RbBiGeS4 in P2_1/c by DFT (LDA) => energy of formation -0.68 eV/atom
V2AlC MAX phase by r2SCAN+D3 => energy of formation -0.59 eV/atom; vs experiment: formation enthalpy -0.4879 eV/atom (298 K, from measured equilibrium temperature)
Ga4SnS7 in Pc by DFT-PBE => energy of formation -0.66 eV/atom
PbFe12O19 in P63/mmc by r2SCANh => energy of formation -1.78 eV/atom
K3CdB5O10 in P21/c by r2SCAN+D3 => energy of formation -2.43 eV/atom
fayalite (Fe2SiO4) by B3LYP => energy of formation -2.23 eV/atom; vs experiment: formation enthalpy -1478.2 kJ/mol (fayalite, 298.15 K)
Magnéli phase V5O9 by revPBE+D3 => energy of formation -2.20 eV/atom; vs experiment: formation enthalpy -3380.4 kJ/mol (298 K)
RbFeMo2O8 in P-3m1 by RPBE => energy of formation -1.84 eV/atom
A15 V3Ir by revPBE+D3 => energy of formation -0.49 eV/atom
Pd2HfGa in Fm-3m by SCAN => energy of formation -0.78 eV/atom
α-VIr in Cmmm by DFT-r2SCAN => energy of formation -0.61 eV/atom
In4(P2S6)3 in P2_1/c by optB88-vdW => energy of formation -0.40 eV/atom